Simulation summary

Within DFT (r2SCAN), trigonal ZrGe2O6 (space group P-31m, No. 162) is found to have a modulus of rigidity (G) of 126 GPa and a Young modulus of 321 GPa.
an orthorhombic CuB4O7(110) slab (space group Cmcm, No. 63) was studied in r2SCAN+U+rVV10, where its surface energy equals 0.65 J m-2.
monoclinic Al7Ga16In8SbO48 (space group C2, No. 5) (spin-restricted) was studied in r2SCANh, where its calculated Eg equals 1.80 eV.
Within r2SCAN+rVV10, triclinic Mo7AuSe16 (space group P1, No. 1) is found to have a formation energy of -0.53 eV atom⁻¹.
trigonal Sc3AgNa2Se6 (space group P-31m, No. 162) was studied in r2SCAN+rVV10, where its magnetic moment per atom equals 0.00 μB per atom.
Within r2SCANh, trigonal AlGa35N36 (space group P3m1, No. 156) is found to have a mean atomic volume of 11.3 Å³ per atom.
monoclinic W2Zn3O9 (space group P21/m, No. 11) was studied in hybrid DFT (HSE06), where its static k value equals 8.3.
Within hybrid DFT (HSE06), tetragonal Ga4GeSb2Te (space group I-42m, No. 121) is found to have a Nv*K* for holes (HSE06) of 1.0, a mh* in the lightest direction (HSE06) of 0.27 m_e, a mh* in the heaviest direction (HSE06) of 0.31 m_e, a smallest HSE06 direct gap between the top two valence bands near the band edge of 0.05 eV, an assured hole Fermi surface complexity factor (HSE06) of 1.0 and an assured HSE06 hole DOS effective mass of 0.28 m_e.
tetragonal ZnCdCu4Pb2S8 (space group P-42m, No. 111) was studied in DFT (r2SCAN), where its density ρ equals 5.36 g/cm3, its formation energy ΔEcp relative to the most competing phases equals 90 meV atom⁻¹, its atomization energy per atom equals 3.41 eV atom⁻¹ and its density of states at the Fermi energy equals 0.23 per eV per atom.
orthorhombic Cu7Ge (space group Pmmn, No. 59) was studied in DFT (r2SCAN), where its mean atomic volume equals 11.9 Å³ per atom.
Within DFT (r2SCAN), cubic Zr4CuSe4S4 (space group F-43m, No. 216) is found to have a magnetic moment per atom of 0.00 μB per atom.
monoclinic ZnZr2As (space group P21/m, No. 11) was studied in DFT (r2SCAN), where its modulus of rigidity (G) equals 77 GPa and its Young modulus equals 193 GPa.
Cu on Ga's site in CaGa2O4 (space group P21/c) was studied in r2SCAN, against HSE06's band edges, where its depth of the donor charge transition level from the CBM equals 3.87 eV, its acceptor level above the VBM equals 2.34 eV and its trap depth of the deepest defect level, relative to the nearest band edge equals 2.34 eV.
Within hybrid DFT (HSE06), tetragonal Sn2ZnMgAs4 (space group I-4, No. 82) is found to have a calculated Eg (direct) of 0.92 eV and a calculated band gap with SOC of 0.82 eV.
monoclinic NiAsSe3 (space group C2/m, No. 12) was studied in r2SCAN+rVV10, where its mean atomic volume equals 22.3 Å³ per atom.
Within DFT (r2SCAN), AuSbTe (space group C2/c) is found to have a calculated Eg of 0.48 eV.
Within the study of adsorption in HSE06 (starting from r2SCAN's structures), the (110) surface of BeSnP2 (space group I-42d) is found to have a CO adsorption energy (HSE06) of -0.58 eV.
melilite-type Be2Y2SiO7 was studied in DFT (LDA), where its mean atomic volume equals 10.1 Å³ per atom. Experiment gives Be2Y2SiO7 (P-421m) a volume of 10.50 Å³/atom (diffraction).
Sn on As's site in monoclinic As2Se3 (space group P21/c) was studied in the study of a defect (r2SCAN+rVV10, against HSE06's band edges), where its defect formation energy at mid-gap under the most favorable growth conditions equals 0.76 eV.
a monoclinic Rb3GeSe3(20-1) slab (space group C2/c, No. 15) was studied in r2SCAN+rVV10, where its surface energy equals 0.40 J m-2.
an orthorhombic Ti2Ge3(110) slab (space group Cmce, No. 64) was studied in DFT (r2SCAN), where its vacuum work function equals 4.50 eV.
Within RPBE, a monoclinic Ni6Sc2Ge(001) slab (space group C2/m, No. 12) is found to have an E_ads(O) from RPBE of -0.36 eV, a DFT-RPBE CO adsorption energy of -1.90 eV and a DFT-RPBE adsorption energy of atomic oxygen minus that of CO of 1.54 eV.
Within r2SCAN+rVV10, monoclinic Sc5Se5S2 (space group C2/m, No. 12) is found to have a density ρ of 4.49 g/cm3, a formation energy ΔEcp relative to the most competing phases of 64 meV atom⁻¹, an atomization energy per atom of 5.39 eV atom⁻¹ and a density of states at the Fermi energy of 0.20 per eV per atom.
Within r2SCAN+rVV10, tetragonal Sn4CaTe5 (space group I4/mmm, No. 139) is found to have a mean atomic volume of 31.9 Å³ per atom.
Within DFT (r2SCAN), tetragonal Pd6MnNb (space group P4/mmm, No. 123) is found to have a mean atomic volume of 15.1 Å³ per atom.
Within r2SCAN, with faces that a learned potential relaxed and DFT didn't, MnCoB3 (space group Cmcm) is found to have a formation energy of a 5 nm nanoparticle from MLIP-relaxed slabs (no DFT relaxation) of -0.138 eV atom⁻¹.
Within DFT (r2SCAN), cubic PdMo16W15 (space group F-43m, No. 216) is found to have a density ρ of 14.51 g/cm3, a formation energy ΔEcp relative to the most competing phases of 46 meV atom⁻¹, an atomization energy per atom of 6.64 eV atom⁻¹ and a density of states at the Fermi energy of 0.56 per eV per atom.
CsCl-type RhHf was studied in DFT (r2SCAN), where its modulus of rigidity (G) equals 25 GPa and its Young modulus equals 72 GPa.
tetragonal In2MgS4 (space group P4122, No. 91) was studied in r2SCAN+rVV10, where its density ρ equals 4.12 g/cm3, its formation energy ΔEcp relative to the most competing phases equals -6 meV atom⁻¹ and its atomization energy per atom equals 3.83 eV atom⁻¹. When In2MgS4 (spinel, Fd-3m) is measured, the density is 4.132 g/cm³ (X-ray density).
Within Boltzmann equation in PET-MAD, on a structure that the potential relaxed and DFT didn't, tetragonal GaTlTe2 (space group I4/mcm, No. 140) (temperature: 300) is found to have an average fractional linewidth Γ/ω at T = 300 K from the phonon BTE with an ML potential of 14.17 %.
tetragonal AlHf2Si2 (space group P4/mbm, No. 127) was studied in r2SCAN+rVV10, where its ⟨γ⟩_Wulff equals 1.61 J m-2, its flatness of the equilibrium crystal habit equals 1, its Wulff shape elongation equals 1.16, its particle sphericity from the Wulff construction equals 0.95 and its ΔEf (5 nm particle) equals -0.383 eV atom⁻¹.
Within the study of a defect (r2SCAN, against HSE06's band edges), the Cu interstitial (Cu(i)) in tetragonal Ag3SbSe4 (space group I-42m, No. 121) is found to have a defect formation energy at mid-gap under the most favorable growth conditions of 0.56 eV and a midgap interstitial formation energy E_form relative to the elemental phase of 0.20 eV.